Computed values

When the Br<sub>S</sub> defect (next to 3 Mo) in Mo<sub>3</sub>NbS<sub>4</sub>Se<sub>4</sub> [No. 25] (1 in 16) is calculated with r2SCAN+D3(BJ), the unit-cell edge length a is 3.282 Å, the unit-cell edge length b is 12.56 Å, the unit-cell edge length c is 5.681 Å, the average nearest-neighbor distance at the 3-coordinate dopant site is 2.601 Å and the volume change per atom is 0.158 %.
We ran r²SCAN on the Ge<sub>Al</sub> defect (next to 6 Al and 6 Ti) in r-Al<sub>2</sub>Ti (1 in 16) and found that its unit-cell edge length a is 3.940 Å, its unit-cell edge length c is 24.21 Å, its average nearest-neighbor distance at the 12-coordinate dopant site is 2.833 Å and its volume change per atom is -0.308 %.
We ran r²SCAN on Ta7V6 [R-3m] and found that its unit-cell edge length a is 5.054 Å, its unit-cell edge length c is 28.20 Å, its volumetric mass density is 12.56 g/cc, its mean distance to the closest neighbouring atom is 2.632 Å and its shortest interatomic distance d<sub>min</sub> is 2.482 Å.
We ran r²SCAN on Ca3Ru4Ga4 [I-43m] and found that its unit-cell edge length a is 7.625 Å.
We ran r²SCAN on KIrTe2 [C2/m] and found that its unit-cell edge length a is 7.125 Å, its unit-cell edge length b is 4.115 Å, its unit-cell edge length c is 8.056 Å, its volumetric mass density is 7.160 g/cc, its mean distance to the closest neighbouring atom is 2.900 Å and its average distance between Te and its 3 nearest neighbours is 2.702 Å.
We ran r²SCAN on HgBeGeSe<sub>4</sub> [No. 82] and found that its unit-cell edge length a is 5.720 Å and its unit-cell edge length c is 10.40 Å.
We ran r²SCAN on Zn<sub>2</sub>MgS<sub>3</sub> [No. 31] and found that its unit-cell edge length a is 3.869 Å, its unit-cell edge length b is 11.67 Å and its unit-cell edge length c is 5.465 Å.
We ran r²SCAN on Y4CNSe2 [P2/m] and found that its unit-cell edge length a is 6.438 Å, its unit-cell edge length b is 3.722 Å and its unit-cell edge length c is 6.850 Å.
When the Cu<sub>Ni</sub> defect (site 2 of 3) in Ni<sub>3</sub>Pt<sub>2</sub>Co<sub>2</sub> [No. 160] (8.33% Cu) is calculated with GGA-PBEsol, the unit-cell edge length a is 2.602 Å, the unit-cell edge length c is 43.31 Å, the average nearest-neighbor distance at the 12-coordinate dopant site is 2.580 Å and the volume change per atom is 0.233 %.
When Bi substituting for Pt in PtSe2 [R-3m] (1 in 8) is calculated with r2SCAN+rVV10, the unit-cell edge length a is 3.738 Å, the unit-cell edge length c is 33.59 Å, the average nearest-neighbor distance at the 6-coordinate dopant site is 2.798 Å and the volume change per atom is 2.738 %.
When the Br<sub>S</sub> defect in zinc-blende beryllium sulfide (12.5% Br) is calculated with r²SCAN, the unit-cell edge length a is 4.926 Å, the average nearest-neighbor distance at the 4-coordinate dopant site is 2.490 Å and the volume change per atom is 3.607 %.
When the Au<sub>Mg</sub> defect in ZrMg<sub>2</sub>O<sub>4</sub> [No. 141] (1 in 8) is calculated with r²SCAN, the unit-cell edge length a is 6.143 Å, the unit-cell edge length c is 8.782 Å, the average nearest-neighbor distance at the 6-coordinate dopant site is 2.318 Å and the volume change per atom is 3.007 %.
When the Au<sub>Sn</sub> defect in calcium stannate (CaSnO<sub>3</sub>) [No. 148] (25% Au) is calculated with HSE, the unit-cell edge length a is 5.483 Å, the unit-cell edge length c is 15.33 Å, the average nearest-neighbor distance at the 6-coordinate dopant site is 2.111 Å and the volume change per atom is 0.361 %.
When Ba substituting for Cs in Cs2MoF6 [P-3m1] (1 in 6) is calculated with r²SCAN, the unit-cell edge length a is 6.191 Å, the unit-cell edge length c is 4.893 Å, the average nearest-neighbor distance at the 12-coordinate dopant site is 2.974 Å and the volume change per atom is -5.003 %.
When a sheet of PbSnSe2 is calculated with r2SCAN+rVV10, the unit-cell edge length a is 3.957 Å and the height difference Δz between the highest and lowest atoms is 6.190 Å.
We ran r²SCAN on the Si<sub>In</sub> defect in InAuTi<sub>4</sub>N<sub>2</sub> [No. 187] (1 in 4) and found that its unit-cell edge length a is 3.042 Å, its unit-cell edge length c is 13.59 Å, its average nearest-neighbor distance at the 12-coordinate dopant site is 2.956 Å and its volume change per atom is -1.901 %.
When Cd2AgCe [Fm-3m] is calculated with GGA-PBEsol, the unit-cell edge length a is 7.070 Å.
We ran GGA-PBEsol on the Ga<sub>In</sub> defect (next to 8 In and 4 Sn) in Sn<sub>4</sub>In<sub>3</sub> [No. 139] (1 in 15) and found that its unit-cell edge length a is 3.526 Å, its unit-cell edge length c is 29.15 Å, its average nearest-neighbor distance at the 12-coordinate dopant site is 3.283 Å and its volume change per atom is -0.814 %.
We ran GGA-PBEsol on the Ga<sub>Ni</sub> defect (next to 4 Ni, 4 Pd and 4 Pt) in Ni<sub>3</sub>Pd<sub>3</sub>PtFe [No. 115] (1 in 12) and found that its unit-cell edge length a is 3.702 Å, its unit-cell edge length c is 7.552 Å, its average nearest-neighbor distance at the 12-coordinate dopant site is 2.658 Å and its volume change per atom is 0.700 %.
When GaCo<sub>3</sub>Mg<sub>2</sub> [No. 166] is calculated with r²SCAN, the unit-cell edge length a is 4.896 Å and the unit-cell edge length c is 12.07 Å.
When the Se<sub>N</sub> defect (site 1 of 2) in anti-bixbyite zinc nitride (1 in 16) is calculated with r²SCAN, the unit-cell edge length a is 9.879 Å, the average nearest-neighbor distance at the 6-coordinate dopant site is 2.534 Å and the volume change per atom is 5.105 %.
When Fe<sub>3</sub>VZr<sub>2</sub> [No. 194] is calculated with r²SCAN (remark: doubtful), the unit-cell edge length a is 5.091 Å, the unit-cell edge length c is 8.216 Å, the volumetric mass density is 7.220 g/cc, the mean distance to the closest neighbouring atom is 2.651 Å and the shortest interatomic distance d<sub>min</sub> is 2.493 Å.
When RbYIn2I6 [R3] is calculated with r²SCAN, the unit-cell edge length a is 8.648 Å and the unit-cell edge length c is 22.37 Å.
We ran r²SCAN on MgSc2TaN4 [P2/m] and found that its unit-cell edge length a is 5.397 Å, its unit-cell edge length b is 3.125 Å and its unit-cell edge length c is 5.409 Å.
We ran r2SCAN+D3(BJ) on the Ga<sub>Si</sub> defect in NbSiSe [No. 129] (1 in 8) and found that its unit-cell edge length a is 3.427 Å, its unit-cell edge length c is 9.303 Å, its average nearest-neighbor distance at the 8-coordinate dopant site is 2.554 Å and its volume change per atom is -0.032 %.
When RhPd12Ag3 [P4/mmm] is calculated with r²SCAN, the unit-cell edge length a is 3.933 Å and the unit-cell edge length c is 15.80 Å.
In the lab, La3SbO7 (Cmcm) shows a = 11.13 Å (powder X-ray diffraction, on the paper's own axes). When La<sub>3</sub>SbO<sub>7</sub> [No. 63] is calculated with HSE, the unit-cell edge length a is 11.12 Å, the unit-cell edge length b is 7.632 Å and the unit-cell edge length c is 7.757 Å.
We ran r²SCAN on the Ga<sub>Zn</sub> defect in ZnPdLa<sub>2</sub>O<sub>6</sub> [No. 148] (1 in 4) and found that its unit-cell edge length a is 5.675 Å, its unit-cell edge length c is 13.33 Å, its average nearest-neighbor distance at the 6-coordinate dopant site is 1.979 Å and its volume change per atom is 0.085 %.
When Ni substituting for Al in Ga3AlSb4 [Pm] (1 in 4) is calculated with r²SCAN, the unit-cell edge length a is 7.157 Å, the unit-cell edge length b is 4.293 Å, the unit-cell edge length c is 7.436 Å, the average nearest-neighbor distance at the 4-coordinate dopant site is 2.500 Å and the volume change per atom is -1.477 %.
We ran r²SCAN on the Mg<sub>Li</sub> defect in LiHFeAsO<sub>5</sub> [No. 2] (1 in 4) (remark: not the ground state) and found that its unit-cell edge length a is 5.288 Å, its unit-cell edge length b is 5.556 Å, its unit-cell edge length c is 7.471 Å, its average nearest-neighbor distance at the 6-coordinate dopant site is 2.121 Å and its volume change per atom is 1.583 %.
We ran r²SCAN on the In<sub>Sn</sub> defect (site 3 of 3) in Sn<sub>3</sub>BaS<sub>4</sub> [No. 6] (1 in 12) and found that its unit-cell edge length a is 4.575 Å, its unit-cell edge length b is 4.067 Å, its unit-cell edge length c is 11.59 Å, its average nearest-neighbor distance at the 3-coordinate dopant site is 2.614 Å and its volume change per atom is -0.409 %.
When Pb substituting for Ga (site 2 of 2) in BaGa4O7 [Pmn21] (1 in 16) is calculated with r²SCAN, the unit-cell edge length a is 13.36 Å, the unit-cell edge length b is 5.218 Å, the unit-cell edge length c is 5.017 Å, the average nearest-neighbor distance at the 4-coordinate dopant site is 2.208 Å and the volume change per atom is 2.166 %.